Calculated properties

According to r²SCAN+D3(BJ), Mo2SeTe3 [P21/m] (+1.12% shear strain between [001] and [010]) has an average nearest-neighbor distance of 2.667 Å, a min. Mo–1NN distance of 2.509 Å and a longest Mo–X distance (X = first-shell neighbor) of 2.865 Å. At the GGA-PBEsol level, CsKAgInCl6 [P4/nmm, no. 129] shows a heat of formation of -1.36 eV per atom. According to GGA-PBE, NiIn2 [I4/mmm, no. 139] has a heat of formation of 0.03 eV per atom. According to DFT-LDA, ZrNiSi2 [Pmn21] has a computed band gap of 0.00 eV. At the MACE-MPA-0 (machine-learned potential) level, CdPbSi2O7 [C2, no. 5] shows a compression modulus of 118 GPa. At the PBE0 level, SnGe3S4 [C2/m] (-3% biaxial strain in the (001) plane) shows a computed band gap of 0.00 eV. As measured, Ge0.75Sn0.25S (Pnma) has a band gap of 1.4 eV (nanostructure, diffuse reflectance). According to PBE+D3(BJ), WMoSe2Te2 [P3m1, no. 156] (under 3 GPa) has a volumetric change of -4.770 %. According to DFT-LDA, GaAl2P2Sb [P3m1, no. 156] has a stiffness matrix element C44 of 33.74 GPa, a ν (Hill average) of 0.277, an empirical-model Hv of 5.728 GPa, a v_L (polycrystal) of 5.726 km/s, a speed of sound (shear waves, polycrystal) of 3.179 km/s and a Debye temperature from elastic constants of 372.5 K. At the GGA-PBEsol level, Ta3AlC2 MAX phase ((0001) biaxial strain, ε = +1%) shows an ε_zz (z normal to the (0001) plane) of -0.694 %. According to r²SCAN, Ga2AlAsSb2 [P3m1] (remark: doubtful) has a G_H of 33.93 GPa, an aggregate Young's modulus Y (VRH) of 85.19 GPa, a stiffness matrix element C11 of 105.4 GPa, a stiffness matrix element C12 of 38.20 GPa, a stiffness matrix element C13 of 28.51 GPa and a stiffness matrix element C33 of 121.3 GPa. According to GGA-PBE, a sheet of Ga2TeSe (+1.5% uniaxial strain along a shortest lattice vector) (remark: doubtful) has a valence band maximum below the vacuum level of 5.61 eV. At the PET-OMat-S (machine-learned potential) level, MgSnN2 [P3m1, no. 156] shows a stiffness matrix element C44 of 50.06 GPa. At the GGA-PBE level, Sm2Cr17C3 [R-3m, no. 166] shows a mean atomic volume of 12.7 Å³ per atom. At the GGA-PBEsol level, ordered Sc0.75Ga0.25N [Pmmm, no. 47] shows a heat of formation of -1.55 eV per atom. According to GGA-PBE, a nanosheet of CoC2N2S2 has a vacuum work function of 4.72 eV. At the GGA-PBE level, ScY6Li [P-6m2, no. 187] shows a min. optical phonon freq. at Γ (imag. as negative) of -26.00 cm-1. At the CHGNet 0.3.0 (machine-learned potential) level, ReMoN2O2 [Pc] (at 2 GPa) shows a mean atomic volume of 10.6 Å³ per atom. At the rev-vdW-DF2 level, WMo3S6Te2 [Imm2, no. 44] ((010) in-plane biaxial strain of +3%, no out-of-plane cell relaxation) (remark: doubtful: the gap is so narrow that the bands may be crossed or inverted) shows a computed minimum direct energy gap of 0.362 eV. At the GGA-PBE level, rocksalt ScAs (remark: without LO-TO splitting) shows a maximum zone-center phonon frequency (no LO-TO splitting) of 233 cm-1. According to GGA-PBE, Cd3PAs [P-6m2, no. 187] has a DOS near E_F (about ±0.2 eV) of 0.082 states/eV per atom. According to DFT-LDA, antifluorite Na2Se [Fm-3m] (+1% uniaxial strain along [001]) has a strain-induced change in total energy of 0.318 meV per atom and a longitudinal stress in uniaxial tension (+) or compression (−) of 0.414 GPa. At the DFT-LDA level, Pt4Au3 [R3m, no. 160] (uniaxial strain ε = +3% along [0001]) shows a DOS near E_F (about ±0.2 eV) of 0.873 states/eV per atom and a longitudinal stress in uniaxial tension (+) or compression (−) of 5.271 GPa. According to PET-OMat-S (machine-learned potential), AlVC2 [P6_3mc, no. 186] has a heat of formation of 0.12 eV per atom. According to DFT-LDA, vacancy-ordered double perovskite Rb2TeCl6 ((001) biaxial strain, ε = -1.2%) (remark: doubtful) has a harmonic mean of the directional hole effective masses of 1.262 m_0. According to GGA-PBEsol, CoMo [Pm-3m, no. 221] (remark: not the ground state) has a mean atomic volume of 13.0 Å³ per atom. At the r²SCAN+D3(BJ) level, K2BaSi4 [Ima2, no. 46] ([010] axis strained by +2.4%, remaining dimensions unchanged) shows a computed minimum direct energy gap of 1.569 eV. At the SevenNet-l3i5 (machine-learned potential) level, Ti6CP5 [P2/m] shows a mean atomic volume of 14.6 Å³ per atom. According to GW (G0W0 from PBE), wurtzite AlN [P63mc] (-4.5% biaxial strain in the (11-20) plane, other dimensions held) has a computed band gap of 6.42 eV. In the lab, unstrained AlN (adamantine, P63mc) shows a band gap of 6.2 eV (300 K). At the GGA-PBEsol level, Mg3HgSTe3 [Pmm2, no. 25] ([100] axis strained by +1%, remaining dimensions unchanged) shows a computed minimum direct energy gap of 1.074 eV. According to PET-MAD-S 1.6 (machine-learned potential), NaIn3 [Pm-3m, no. 221] has a mean atomic volume of 25.1 Å³ per atom. At the GGA-PBEsol level, CsCuO2 [Cmcm, no. 63] ((001) biaxial strain, ε = -0.75%) shows a min. optical phonon freq. at Γ (imag. as negative) of 54.37 cm-1. At the PET-OMAD-S+D3(BJ) (machine-learned potential) level, Cu2In2S3Se [C2, no. 5] (uniaxial strain ε = +0.5% along [010]) (remark: without LO-TO splitting) shows a maximum zone-center phonon frequency (no LO-TO splitting) of 324 cm-1.